Simulation summary

When W3Se2Te4 (P-6m2, hexagonal) ((0001)-plane biaxial strain: +2%) is calculated with rev-vdW-DF2, the average volume per atom is 25 A^3/atom.
We ran MN15-L on Cs2PoI6 (Fm-3m, cubic) and found that its calculated lowest direct bandgap is 2.196 eV.
When MgCdZn2S4 (I-42m) (+0.75% biaxial strain in the (001) plane) is calculated with hybrid DFT (HSE06), the out-of-plane strain normal to (001) is -0.938 %.
When Nb2VSi2 (P4/mbm) is calculated with BLYP, the DOS within ~0.2 eV of EF is 0.778 states/eV per atom.
When Mn2Mg2S3Se (R-3m, rhombohedral) is calculated with PET-OMat-S (machine-learned potential) (remark: not the ground state), the VRH shear modulus G is 39.94 GPa, the VRH Young's modulus is 99.82 GPa, the C11 is 118.5 GPa, the C12 is 35.13 GPa, the C13 is 41.04 GPa and the C33 is 127.8 GPa.
We ran DFT (r2SCAN) on Bi2S3 (P21/m, monoclinic) (lattice parameters set to Bi2Se3 values) (remark: doubtful) and found that its electron band mass is 0.26 m_0. In the lab, Bi2S3 (Pnma) shows an electron mass of 0.76 m_e (polycrystal, 3.4e+19 carriers per cm³, 295 K).
We ran DFT (r2SCAN) on In3PtNi (P2/m, monoclinic) (lattice parameters set to PtAuIn3 values) and found that its DOS within ~0.2 eV of EF is 0.339 states/eV per atom.
When BiInRbH (P3m1, trigonal) is calculated with optB88-vdW, the frequency of the lowest Γ-point optical mode (negative values denote imaginary frequencies) is 62.46 cm⁻¹.
When Pd5MnSi (P4/mmm, tetragonal) ((001)-plane biaxial strain: +1.2%) is calculated with DFT (PBEsol), the out-of-plane strain normal to (001) is -1.250 %.
When CoPt7Si2 (I4/mmm) is calculated with DFT (PBEsol), the density is 16.55 g/cm3, the mean nearest-neighbour (NN) spacing is 2.498 Å, the unit-cell edge length a is 3.911 Å, the lattice parameter c is 19.42 Å and the avg. NN distance at the Co site (12 neighbors) is 2.758 Å.
We ran hybrid DFT (HSE06) on Fe3B (I-42m) (-3.6% biaxial strain in the (100) plane) and found that its magnetic moment per atom is 2.0 μ_B/atom.
When Ga8Co4Mg4CaSr2Ba (I4/mmm, tetragonal) is calculated with DFT (r2SCAN), the unit-cell edge length a is 6.553 Å, the lattice parameter c is 19.11 Å, the density is 5.033 g/cm3 and the mean nearest-neighbour (NN) spacing is 2.525 Å.
We ran r²SCAN+D3(BJ) on Nb2TaHfS8 (C2/m, monoclinic) ((100)-plane biaxial strain: +1%) and found that its d_max from S to its first coordination shell is 2.559 Å and its out-of-plane strain normal to (100) is -0.496 %.
When C6H14N2 (P21/c, monoclinic) ((001)-plane biaxial strain: +1.5%) is calculated with rVV10, the average volume per atom is 8 A^3/atom. Measurements on unstrained C6H14N2 (P21/c) find a volume of 8.56 Å³/atom (170 K, diffraction).
We ran PBEsol+DMFT on Fe6Pt5Ni (Immm) (+1% biaxial strain in the (100) plane) and found that its largest long-lived d-shell local moment in the paramagnetic state is 2.520 μB and its maximum instantaneous local moment of a d shell is 2.775 μB.
When Zn6Au2AgTa3 (Cmmm, orthorhombic) is calculated with optB86b-vdW, the DOS within ~0.4 eV of EF is 0.377 states/eV per atom.